{"formula": "B2 TiCo", "sg": "Pm-3m", "xc": "r²SCAN, with independent particles", "extinction coefficient κ of the film at a wavelength of 248 nm": 2.91, "index of refraction of the film at 248 nm": 1.64}
{"formula": "V₂TiO₄", "sg": "Fd3̄m, No. 227", "case": "temperature: 300", "xc": "Boltzmann equation in PBEsol", "remark": "without scattering by spins", "mean κL at 300 K (BTE, PBEsol) [W/(m K)]": 2.24, "lattice thermal conductivity along the least conductive direction at 300 K (BTE, PBEsol) [W/(m K)]": 2.24, "κL,max/κL,min at 300 K from the PBEsol phonon BTE": 1.00}
{"formula": "VTmO₄", "sg": "I4₁/a, No. 88", "xc": "DFT-HSE06", "remark": "4f levels left out", "calculated band gap Eg [eV]": 4.23, "experiment": "VTmO4 (I41/amd): band gap = 3.7 eV (optical measurement)"}
{"formula": "ScGaO3", "sg": "C2/m", "xc": "DFT-r2SCAN", "calculated EP at the smallest direct gap [eV]": 1.77}
{"formula": "PdSr₈N₄", "sg": "R3̄m, No. 166", "xc": "r²SCAN+rVV10", "G [GPa]": 17, "Young's modulus E [GPa]": 44}
{"formula": "Bi₂RhZr₆", "sg": "P6̄2m, No. 189", "xc": "Eliashberg theory (on r²SCAN's linear response, with PBEsol's spin-orbit correction)", "λep⟨(ħω)²⟩ in r²SCAN, including any correction for spin–orbit coupling [meV²]": 101, "ω_log (r2SCAN, with any SOC correction) [meV]": 13.2}
{"formula": "Hf₄Ba₅S₁₃", "sg": "I4/mmm, No. 139", "xc": "r²SCAN+rVV10", "G [GPa]": 41, "Young's modulus E [GPa]": 103}
{"formula": "NaBC", "sg": "P6₃/mmc, No. 194", "xc": "DFT-r2SCAN", "ΔHf [eV/atom]": -0.10}
{"formula": "Sc₂O", "sg": "I4₁/amd, No. 141", "xc": "DFT-r2SCAN", "second-highest principal plasma energy divided by the highest": 0.75, "integrated solar absorptance A_sol of an optically flat surface [%]": 52, "light transmittance τv of a layer of thickness 10 nm under daylight illumination [%]": 33, "localized surface plasmon resonance quality factor −ε1/ε2 at 633 nm": 0.00, "spectral reflectance at 633 nm [%]": 46, "absolute reflectance anisotropy between polarizations at 633 nm [points]": 1}
{"formula": "In₃Se₄", "sg": "R3̄m, No. 166", "case": "wavelength: 633, thickness: 10", "xc": "DFT-r2SCAN", "CIE a*": -4, "b*": -9, "CIE 1976 a,b chroma": 10, "integrated solar absorptance A_sol of an optically flat surface [%]": 62, "light transmittance τv of a layer of thickness 10 nm under daylight illumination [%]": 64, "width of the hyperbolic energy window [eV]": 0.85}
{"formula": "Fe2Co2Al", "sg": "R-3m", "xc": "G0W0@PBEsol", "excited-electron lifetime at 2 eV from one-shot GW on top of PBEsol [fs]": 3.1, "electron IMFP at 2 eV from PBEsol-based G0W0 [nm]": 2.2, "electron IMFP at 5 eV from PBEsol-based G0W0 [nm]": 1.1, "G0W0/PBEsol hot-hole lifetime at 2 eV [fs]": 3.9, "PBEsol+G₀W₀ inelastic mean free path (IMFP) of 2 eV holes [nm]": 0.5, "majority-to-minority electron IMFP ratio λ↑/λ↓ at 2 eV from G₀W₀ with a PBEsol starting point": 8.5}
{"formula": "(100) Ti₃ON₃ surface", "sg": "I4̄3m, No. 217", "xc": "DFT-r2SCAN", "work function φ [eV]": 3.91}
{"formula": "MnHfGe", "sg": "Pnma, No. 62", "xc": "DFT-r2SCAN", "width of the hyperbolic energy window [eV]": 0.00, "CIE 1976 a,b chroma": 1, "perceptual lightness L*": 75, "CIE a*": 1, "b*": 0.0, "integrated solar absorptance A_sol of an optically flat surface [%]": 48}
{"formula": "Sc6CN2", "sg": "C2/m", "xc": "DFT-r2SCAN", "ΔHf [eV/atom]": -1.15}
{"formula": "AlInCu₂Se₂S₂", "sg": "C2, No. 5", "xc": "DFT-r2SCAN", "mean atomic volume [A^3/atom]": 21.3}
{"formula": "TbLiRb₂Cl₆", "sg": "I4/m, No. 87", "xc": "DFT-r2SCAN", "crystallographic density Dx [g cm⁻³]": 3.29}